r²SCAN+rVV10 run on marcasite FeTe₂ (space group Pnnm) finished: crystallographic density D_x = 8.24 g cm⁻³, E_coh = 3.41 eV per atom; vs lab value: density 8.07 g/cm³ (marcasite, from X-ray cell), cohesive energy 3.02 eV per atom (atomization enthalpy at 298 K, from formation enthalpy)
DFT-r2SCAN run on Mo₃W₃K₂Se₆ (space group Pm) finished: formation energy = -0.7 eV per atom
DFT-r2SCAN run on Os₂WTh (space group R3̄m) finished: cell volume per atom = 19 A^3/atom
DFT-HSE06 run on SnLa₂Se₄ (space group I4̄2d) finished: theoretical minimum direct energy gap = 2.42 eV
r²SCAN+U run on Y2FeRuO7 (space group Imma) finished: formation energy = -2.6 eV per atom
r²SCAN+rVV10 run on Ca₂Cs₂BrCl₅ (space group Amm2) finished: net magnetization = 0.0 μB/atom
DFT-PBE run on Li₃BSe₃ (space group P6₃/m) finished: net magnetization = 0.0 μB/atom
DFT-r2SCAN run on K4ZnP2 (space group R-3m) finished: cell volume per atom = 34 A^3/atom; vs lab value: volume 34.53 Å³/atom (diffraction)
DFT-r2SCAN run on SmKB₄O₈ (space group P2₁2₁2) finished: cell volume per atom = 12 A^3/atom
r²SCAN+rVV10 run on Th₂SrI₆ (space group C2/m) finished: cell volume per atom = 40 A^3/atom
r²SCAN+U run on Fe4O5(OH)3 (space group Pm) finished: crystallographic density D_x = 4.29 g cm⁻³, decomposition energy ΔE_d (compound minus competing phases) = 59 meV per atom
DFT-r2SCAN run on TiTeBr (space group Pm) finished: maximum on-site magnetic moment = 0.94 μB, magnetisation μ_0M = 0.14 T
r²SCAN+rVV10 run on CrO₃ (space group C2/m) finished: crystallographic density D_x = 3.49 g cm⁻³, decomposition energy ΔE_d (compound minus competing phases) = 76 meV per atom, E_coh = 4.70 eV per atom; vs lab value: CrO3 (Ama2): density 2.8 g/cm³, cohesive energy 1733.6 kJ/mol, or 4.4919 eV per atom (298 K)
DFT-r2SCAN run on La₂CsBr₅ (space group I4/mcm) finished: formation energy = -2.0 eV per atom
DFT-HSE06 run on Lu₂O₅Se (space group P2₁/c) finished: theoretical minimum direct energy gap = 5.29 eV, crystallographic density D_x = 7.32 g cm⁻³, decomposition energy ΔE_d (compound minus competing phases) = 15 meV per atom
r²SCAN+rVV10 run on MnSb2Se4 (space group C2/m) finished: formation energy = -0.5 eV per atom